First-principles data

DFT (PBE) run on monoclinic TaMoCo₃Ni₃ (space group No. 6), under biaxial strain of -1.5% in the (001) plane finished: lattice constant a = 5.017 angstrom, lattice parameter b = 4.094 angstrom, cell parameter along the c axis = 5.168 angstrom, calculated density = 11.19 g cm⁻³, mean nearest-neighbour distance = 2.472 angstrom, min. Mo–1NN distance = 2.500 angstrom
DFT (PBE) run on monoclinic AlIn₂GaN₄ (space group No. 8), +0.75% [010]/[100] shear strain finished: calculated minimum direct band gap = 0.724 eV
PET-OMat-S (machine-learned potential) run on TaNbC2 (space group P-6m2), at 3 GPa finished: mean atomic volume = 11.2 Å³/atom
DFT (r2SCAN) run on ZnSnO3 (space group C2/m) finished: G_Hill = 50.78 GPa, Young's modulus (Voigt–Reuss–Hill average) = 135.8 GPa, Poisson's ratio (Hill) = 0.337, longitudinal sound velocity v_l (polycrystalline) = 5.721 km/s, shear sound speed (polycrystalline) = 2.835 km/s
DFT (PBE) run on orthorhombic TiTaSi₄ (space group No. 38), biaxially strained by +1.5% in the (001) plane, cell otherwise fixed finished: density of states within about 0.2 eV of the Fermi energy = 0.451 states/eV per atom
MACE-MPA-0 (machine-learned potential) run on trigonal InVCSn (space group No. 156), at 0.5 gigapascals finished: mean atomic volume = 19.6 Å³/atom
SevenNet-l3i5 (machine-learned potential) run on orthorhombic In₂GaAs₃ (space group No. 44), biaxially strained by +2% in the (001) plane, cell otherwise fixed (remark: without LO-TO splitting) finished: highest Γ-point phonon frequency = 213 cm^-1
GW (G0W0@PBE) run on zinc-blende CuCl (space group F-43m), +1.5% biaxial strain in the (110) plane finished: calculated bandgap = 1.27 eV [experimental value: unstrained CuCl (zincblende, F-43m): band gap = 3.4 eV]
r2SCANh run on rhombohedral PbGe₄Se₃Te₂ (space group No. 160) (remark: doubtful) finished: calculated bandgap = 0.73 eV
DFT (PBE) run on Al4P3N (space group P-43m) finished: bulk elastic modulus = 99 GPa
DFT (PBEsol) run on ZrSiO4 (space group I41/amd), +0.75% uniaxial strain along [001] (remark: doubtful: the differences between the cells may be largely numerical noise or rounding) finished: orientationally averaged effective hole mass (harmonic average) = 2.268 m₀
DFT (PBEsol) run on tetragonal Pb₂CuHgO₄ (space group No. 123) finished: lattice constant a = 3.803 angstrom, cell parameter along the c axis = 8.999 angstrom, calculated density = 9.476 g cm⁻³, mean nearest-neighbour distance = 2.100 angstrom
PBE+D3(BJ) run on Ga₄N₃Cl₃, atomically thin sheet (remark: doubtful) finished: valence band maximum below the vacuum level = 6.54 eV
DFT (PBE) run on Cu2MnSnTe4 (space group I-42m) finished: net magnetization = 0.58 μB/atom
MACE-MPA-0 (machine-learned potential) run on monoclinic As₂Sb₂Se₃Te₃ (space group No. 12) finished: enthalpy of formation = -0.10 eV atom⁻¹
DFT (PBEsol) run on calcite-type magnesium carbonate finished: static ε_r = 6.7 [experimental value: static permittivity = 6.61 (powder, coaxial line at 900 MHz)]
PET-OMat-S (machine-learned potential) run on GaAlN2 (space group P3m1) finished: mean atomic volume = 11.2 Å³/atom
DFT (PBE) run on hexagonal Y₃CdAlS₇ (space group No. 173), under biaxial strain of +1.5% in the (0001) plane (remark: doubtful) finished: orientationally averaged effective hole mass (harmonic average) = 0.907 m₀
r2SCAN+rVV10 run on trigonal TaNbN₂ (space group No. 156) finished: density of states within about 0.2 eV of the Fermi energy = 0.234 states/eV per atom, mean carrier speed at the Fermi energy = 3.295 10⁵ m/s
DFT (PBEsol) run on cubic Ge₃As₄ (space group No. 220) (remark: without LO-TO splitting) finished: highest Γ-point phonon frequency = 262 cm^-1
DFT (PBEsol) run on ZrNb2MoN4 (space group P-3m1), -1% biaxial strain in the (11-20) plane (remark: doubtful: the k-mesh, or the interpolation on it, may be too coarse) finished: density of states within about 0.2 eV of the Fermi energy = 0.388 states/eV per atom
DFT (PBEsol) run on tetragonal HfTi₂Si₂ (space group No. 139), under biaxial strain of -2.4% in the (110) plane finished: density of states within about 0.2 eV of the Fermi energy = 0.686 states/eV per atom
DFT (PBEsol) run on Bi2RuCoO6 (space group C2/m), at 3 GPa (remark: doubtful) finished: density of states within about 0.2 eV of the Fermi energy = 0.566 states/eV per atom, electron spin polarization in an energy window around E_F = -2.83 %, largest atomic spin magnetic moment = 0.668 μ_B
DFT (PBE) run on trigonal CoNiTe₂ (space group No. 164) finished: lattice constant a = 3.972 angstrom, cell parameter along the c axis = 5.289 angstrom, calculated density = 8.566 g cm⁻³, mean nearest-neighbour distance = 2.625 angstrom, min. Co–1NN distance = 2.619 angstrom, largest Co–ligand distance in the first coordination shell = 2.644 angstrom